Computed values

PBEsol run on barium calcium titanium oxide (BaCaTi2O6) (Fm-3m, cubic) finished: a = 7.839 Å, volumetric mass density = 5.089 g cm⁻³, mean distance to the closest neighbouring atom = 2.122 Å
PBEsol run on layered perovskite Na2La2Ti3O10 finished: a = 3.829 Å, lattice constant c = 28.48 Å, volumetric mass density = 4.990 g cm⁻³, mean distance to the closest neighbouring atom = 2.000 Å, minimum distance from O to its nearest neighbors = 1.743 Å, longest center-to-vertex distance in the O coordination polyhedron = 1.959 Å [observed: a = 3.835, c = 28.574 Å (diffraction)]
PBEsol run on CoZnAsBr (R3m, rhombohedral), +2.4% biaxial strain in the (0001) plane finished: a = 3.582 Å, lattice constant c = 21.76 Å, volumetric mass density = 5.751 g cm⁻³, mean distance to the closest neighbouring atom = 2.321 Å, minimum distance from Br to its nearest neighbors = 2.382 Å, longest center-to-vertex distance in the Br coordination polyhedron = 2.603 Å
r²SCAN run on ZrTi2N3 (Immm) finished: a = 3.088 Å, unit-cell parameter b = 4.383 Å, lattice constant c = 9.274 Å, volumetric mass density = 6.059 g cm⁻³, mean distance to the closest neighbouring atom = 2.136 Å